Simulation summary

Formula; Symmetry; Case; Method; Result; measured
LiNaO; P4/nmm; -1.6% biaxial strain in the (001) plane; PBE+D3(BJ); "energy relative to the unstrained cell 2.145 meV/atom; mean in-plane stress, positive in tension -2.244 GPa"; -
GaAl2BBi4; P3m1; -; PET-OMat-S (machine-learned potential); formation energy 0.4 eV/atom; -
ScNbSn4; F222; +3% biaxial strain in the (010) plane, other dimensions held; DFT (PBEsol); calculated band gap 0.0 eV; -
CdHgAsBr; P3m1; -; PBE+D3(BJ); "density 6.106 g/cm³; mean distance to the nearest neighbour 2.661 Å; lattice constant a 4.487 Å; lattice constant c 7.296 Å; mean distance from the Br site to its 3 nearest neighbours 2.883 Å"; -
ordered Cd0.5Zn0.5S; P3m1; -; PBE+D3(BJ); formation energy -0.8 eV/atom; -
La2ScAlSe6; P4/mmm; -; r2SCAN meta-GGA; hole mass (harmonic mean over directions) 0.415 m_e; -
zinc-blende CuCl; -; -; revTPSS; "Poisson's ratio (Hill average) 0.454; longitudinal speed of sound in a polycrystal 3.844 km/s; transverse speed of sound in a polycrystal 1.115 km/s; elastic Debye temperature 141.2 K"; Poisson's ratio = 0.396 (zincblende, Hill average from single-crystal stiffnesses, ultrasonic pulse), longitudinal speed of sound = 3.512 km/s (zincblende, Hill average from single-crystal stiffnesses, ultrasonic pulse), transverse speed of sound = 1.456 km/s (zincblende, Hill average from single-crystal stiffnesses, ultrasonic pulse), Debye temperature = 179 K
BaCr2As2; I4/mmm; -; DFT (PBE); "lattice constant a 3.974 Å; lattice constant c 13.70 Å; density 6.007 g/cm³; mean distance to the nearest neighbour 2.675 Å"; a = 3.968, c = 13.632 Å (tetragonal ThCr2Si2 type, 300 K, X-ray diffraction)